DFT results

1. orthorhombic ordered FeAs$_{0.5}$Sb$_{0.5}$ (Amm2, #38): PET-OMat-S (machine-learned potential) bulk modulus B$_{0}$ 102 GPa
2. 2H-copper aluminum oxide: PBEsol bulk modulus B$_{0}$ 182 GPa; vs observed: CuAlO2 (R-3m): bulk modulus 200 GPa (high-pressure X-ray diffraction)
3. orthorhombic ordered In$_{0.8}$Al$_{0.2}$Sb (Imm2, #44): PET-OMAD-S (machine-learned potential) bulk modulus B$_{0}$ 41 GPa
4. trigonal As$_{2}$Ga$_{2}$InSb (P3m1, #156): LDA bulk modulus B$_{0}$ 62 GPa
5. monoclinic CdMn$_{5}$Te$_{6}$ (C2/m, #12): MACE-MPA-0 (machine-learned potential) (remark: doubtful: it relaxed to a cell whose proportions differ from the given one's by over 8%) bulk modulus B$_{0}$ 42 GPa
6. Co3PdSi4 (R3): SevenNet-l3i5 (machine-learned potential) bulk modulus B$_{0}$ 216 GPa
7. SnSi5C6 (P3m1): PET-OMat-S (machine-learned potential) bulk modulus B$_{0}$ 183 GPa
8. LaZnPO (P4/nmm): SevenNet-0+D3(BJ) (machine-learned potential) bulk modulus B$_{0}$ 80 GPa
9. Co5Pd3 (C2/m): MEAM (force field) bulk modulus B$_{0}$ 270 GPa
10. rhombohedral copper gallium oxide (R3m, #160): MACE-MPA-0 (machine-learned potential) bulk modulus B$_{0}$ 96 GPa; vs observed: CuGaO2 (delafossite, R-3m): bulk modulus 202 GPa (powder)
11. hexagonal In$_{2}$N$_{4}$TiZn (P$\bar{6}$m2, #187): PET-OMat-S (machine-learned potential) bulk modulus B$_{0}$ 134 GPa
12. orthorhombic AsBi$_{3}$GaIn$_{3}$ (Pmm2, #25): PET-OMat-S (machine-learned potential) bulk modulus B$_{0}$ 34 GPa
13. fcc titanium: SevenNet-l3i5 (machine-learned potential) bulk modulus B$_{0}$ 111 GPa; vs observed: Ti (hcp, P63/mmc): bulk modulus 108 GPa
14. rock-salt chromium nitride (Fm$\bar{3}$m, #225): PBE (remark: not the ground state) bulk modulus B$_{0}$ 198 GPa; vs observed: bulk modulus 257 GPa (powder, 300 K, synchrotron X-ray diffraction in a large-volume press)
15. trigonal Mg$_{2}$Se$_{3}$TeZn$_{2}$ (P3m1, #156): PET-MAD-S 1.6 (machine-learned potential) bulk modulus B$_{0}$ 48 GPa
16. tetragonal AsKMn (P4/nmm, #129): PBEsol bulk modulus B$_{0}$ 23 GPa